{"compound": "NbReS4", "space_group": "P-6m2", "system": "at 2 GPa", "method": "GGA-PBEsol", "mean density of states in a window of roughly ±0.2 eV centred on EF [states/eV per atom]": 0.743}
{"compound": "AlInPSb", "space_group": "Pmm2, #25", "method": "LDA", "remark": "without LO-TO splitting", "ω_max(Γ) [cm-1]": 373}
{"compound": "vacancy-ordered double perovskite Cs2SnCl6", "space_group": "Fm-3m", "system": "-1% biaxial strain in the (001) plane", "method": "CHGNet 0.3.0 (machine-learned potential)", "atomic volume [Å³/atom]": 34.7, "experiment": "unstrained Cs2SnCl6 (Fm-3m): volume = 30.78 Å³/atom (diffraction)"}
{"compound": "GeSSe", "system": "ultrathin sheet", "method": "GGA-PBEsol", "mean 2D Young's modulus [N/m]": 49.11}
{"compound": "MoWS2Te2", "space_group": "P3m1, #156", "system": "[1-100]–[0001] shear strain: +6.75%", "method": "PBE+D3(BJ)", "calculated Eg [eV]": 0.00}
{"compound": "diamond cubic Sn", "method": "GGA-PBE", "mean density of states in a window of roughly ±0.2 eV centred on EF [states/eV per atom]": 0.080}
{"compound": "Al5Ti", "space_group": "C2/m, #12", "method": "GGA-PBE", "mass per unit volume [g/cc]": 3.086, "mean NN distance [Å]": 2.807, "a-axis lattice constant [Å]": 14.60, "cell parameter along the b axis [Å]": 2.903, "unit-cell edge length c [Å]": 4.924, "β (conventional cell) [degrees]": 109.5}
{"compound": "GaAl2", "space_group": "I4/mmm", "system": "-1.6% uniaxial strain along [100]", "method": "SCAN", "remark": "doubtful: the k-mesh, or the interpolation on it, may be too coarse", "mean density of states in a window of roughly ±0.2 eV centred on EF [states/eV per atom]": 0.329, "mean Fermi speed [10⁵ m/s]": 13.64}
{"compound": "Ge3Br2I4", "space_group": "P-3m1, #164", "system": "(0001) in-plane biaxial strain of +2%", "method": "HSE06@PBE", "calculated direct gap Eg,dir [eV]": 1.999}
{"compound": "Ti2ScYO7", "space_group": "C2, #5", "system": "ε = +2% along [100], all other strain components zero", "method": "GGA-PBEsol", "mean NN distance [Å]": 1.895, "shortest bond length from Sc to its first coordination sphere [Å]": 2.095, "longest Sc bond length in the first coordination shell [Å]": 2.205}
{"compound": "HfSiC2", "space_group": "Pm, #6", "method": "PET-OMat-S (machine-learned potential)", "formation energy [eV/atom]": -0.30}
{"compound": "Ag2BrI", "space_group": "C2/m, #12", "system": "[010]–[100] shear strain: +3.6%", "method": "PBE+D3(BJ)", "remark": "doubtful", "hole effective mass (harmonic mean over directions) [m_e]": 0.520}
{"compound": "Ta2Mo2CN3", "space_group": "P3m1, #156", "method": "GGA-PBE", "formation energy [eV/atom]": -0.63}
{"compound": "Ta2O5", "space_group": "Cmmm, #65", "system": "+1.5% [010] uniaxial strain", "method": "PBE0@PBE", "calculated Eg [eV]": 4.70, "experiment": "unstrained Ta2O5 (phase not stated): band gap = 4.0 eV (approximate)"}
{"compound": "CuPt-ordered In2AsSb", "space_group": "R3m", "method": "GGA-PBEsol", "atomic volume [Å³/atom]": 31.4}
{"compound": "MnPdFe2", "space_group": "P3m1, #156", "method": "GGA-PBEsol", "remark": "not the ground state; doubtful", "total magnetic moment per atom [μB/atom]": 0.41}
{"compound": "MoReS2Se2", "space_group": "P-6m2", "system": "-0.75% uniaxial strain along [11-20]", "method": "PBE+D3(BJ)", "atomic volume [Å³/atom]": 17.9}
{"compound": "TiZrSi2", "space_group": "Cmmm, #65", "method": "PET-OMAD-S (machine-learned potential)", "formation energy [eV/atom]": -0.59}
{"compound": "β-Y2Si2O7", "system": "biaxially strained by +1.5% in the (100) plane, cell otherwise fixed", "method": "GGA-PBEsol", "mean NN distance [Å]": 1.759, "shortest bond length from O to its first coordination sphere [Å]": 1.644, "longest O bond length in the first coordination shell [Å]": 1.652}
{"compound": "L12 Al3Y", "space_group": "Pm-3m, #221", "method": "PET-OMat-S (machine-learned potential)", "modulus of rigidity (Hill average) [GPa]": 55.32, "Hill-averaged Young's modulus [GPa]": 132.1, "C11 [GPa]": 146.2, "C12 [GPa]": 34.69, "C44 [GPa]": 55.01, "polycrystalline Poisson's ratio ν (Hill average)": 0.194}
{"compound": "hexagonal close-packed Tc", "system": "-1.2% [1-100] uniaxial strain", "method": "GGA-PBEsol", "average lateral strain [%]": 0.388}
{"compound": "BHfN2Cl", "space_group": "I-4m2, #119", "method": "GGA-PBEsol", "calculated direct gap Eg,dir [eV]": 3.174}
{"compound": "Ag4NaBr5", "space_group": "C2/m, #12", "system": "(001) in-plane biaxial strain of +2.4%", "method": "GFN1-xTB (tight binding)", "atomic volume [Å³/atom]": 25.1}
{"compound": "Bi2S3", "system": "ultrathin sheet, isotropic in-plane strain of +2.4%", "method": "GGA-PBE", "electron affinity [eV]": 5.64}